Computed values

According to DFT-r2SCAN, defect chalcopyrite CdIn2Se4 (I-4) has a G_Hill of 15.55 GPa, an isotropic Young's modulus in the Voigt–Reuss–Hill (VRH) scheme of 39.81 GPa, an elastic stiffness coefficient c11 of 40.82 GPa, an elastic stiffness coefficient c12 of 23.02 GPa and an elastic stiffness coefficient c13 of 25.00 GPa.
According to DFT-r2SCAN, LaMnPO (P4/nmm) (at 4 GPa) (remark: doubtful) has a hole effective mass mh* harmonically averaged over directions of 0.678 mₑ.
At the MACE-MPA-0 (machine-learned potential) level, rhombohedral KBiTe2 (R-3m) shows an atomic volume of 37.8 A^3/atom.
According to HSE06@PBE, tetragonal Cs2NaAuCl6 (I4/mmm) (at 6 GPa) has a calculated direct band gap of 1.629 eV.
At the DFT-PBEsol level, rutile NbO2 (P42/mnm) shows an atomic volume of 11.7 A^3/atom. When NbO2 (I41/a) is measured, the volume is 11.68 Å³/atom (diffraction).
According to rev-vdW-DF2, tetragonal GeZrO3 (I4/m) has an atomic volume of 16.0 A^3/atom.
According to DFT-r2SCAN, tetragonal ThPt2Si2 (I4/mmm) (-1.2% (100) biaxial strain) has an electronic density of states near the Fermi level (within about 0.2 eV) of 0.438 states/eV per atom, an E(ε) − E(0) of 4.905 meV/atom and a half-trace of the in-plane stress tensor (compression negative) of -3.705 GPa.
At the bond-order (force field) level, wurtzite CdSe (P63mc) (-0.8% biaxial strain in the (11-20) plane) shows an atomic volume of 27.4 A^3/atom. In the lab, unstrained CdSe (P63mc) shows a volume of 28.05 Å³/atom (diffraction).
According to DFT-PBEsol, rhombohedral barium titanate has an atomic volume of 12.8 A^3/atom. Experimentally, it has a volume of 12.83 Å³/atom (diffraction).
At the mBJ level, rhombohedral Mn2ZrTiO6 (R3) shows a calculated band gap of 2.16 eV.
According to DFT-PBE, α-calcium hydride has a lattice parameter along the a axis of 5.902 Å, a cell length b of 3.571 Å, a lattice constant c of 6.766 Å, a density ρ of 1.961 g cm⁻³, an average nearest-neighbor distance ⟨dNN⟩ of 2.291 Å and a shortest center-to-vertex distance in the Ca coordination polyhedron of 2.243 Å. Measurements on it find a = 5.925, b = 3.581, c = 6.776 Å (diffraction, on the paper's own axes) and a density of 1.902 g/cm³ (298 K).
At the GFN1-xTB (tight binding) level, rhombohedral GeSi7 (R3m) (+1.6% (0001) biaxial strain) (remark: doubtful: the gap is so narrow that the bands may be inverted) shows a CBM effective mass of 0.32 mₑ.
At the PET-OMat-S (machine-learned potential) level, orthorhombic TaNbO4 (Cmmm) shows an incompressibility of 232 GPa.
According to GW (G₀W₀@PBE), SnO2 (P42/nmc) (on the lattice of ZrO2) has a calculated direct band gap of 2.087 eV. Experimentally, unstrained SnO2 (P42/mnm) has a band gap of 3.64 eV.
According to rev-vdW-DF2, rutile tungsten dioxide has an elastic stiffness coefficient c33 of 515.6 GPa, an elastic stiffness coefficient c44 of 156.6 GPa and a VRH Poisson's ratio of 0.284.
At the DFT-PBE level, a sheet of SnGeSeTe (-1.6% uniaxial strain in its plane, at right angles to a shortest lattice vector) (remark: doubtful) shows a conduction band minimum below the vacuum level of 3.17 eV.
At the revTPSS level, monoclinic RuCoB2 (P2_1/m) (in the FeCoB2 lattice) shows a calculated band gap of 0.00 eV.
At the LDA (VWN) level, tetragonal SiTa (I-4m2) shows an electronic density of states near the Fermi level (within about 0.2 eV) of 0.537 states/eV per atom and a Fermi-surface average of vF of 6.137 10⁵ m/s.
At the MACE-MPA-0 (machine-learned potential) level, AlB2-type magnesium diboride shows a lowest zone-centre optic mode frequency (negative when imaginary) of 327.8 cm⁻¹.
At the AM05 level, hexagonal Ni7Al2Ge2 (P-6m2) shows a calculated band gap of 0.00 eV.
At the DFT (LDA) level, orthorhombic PbSiO4 (Cmmm) shows a G_Hill of 58.63 GPa, an isotropic Young's modulus in the Voigt–Reuss–Hill (VRH) scheme of 161.5 GPa, a VRH Poisson's ratio of 0.377, a polycrystalline longitudinal elastic wave velocity vl of 6.163 km s⁻¹, a vt (polycrystal) of 2.737 km s⁻¹ and a Debye temperature from elastic wave velocities of 418.8 K.
At the PET-OMat-S (machine-learned potential) level, hexagonal HfZrNi2Al2 (P-62m) shows an incompressibility of 133 GPa.
At the MACE-MPA-0 (machine-learned potential) level, hexagonal La2O2S (P-3m1) (+0.75% biaxial strain in the (0001) plane) (remark: without LO-TO splitting) shows a top zone-centre optical mode of 378 cm⁻¹.
According to r²SCAN+rVV10, a sheet of CrBr3 has a net magnetization of 0.75 μB/atom.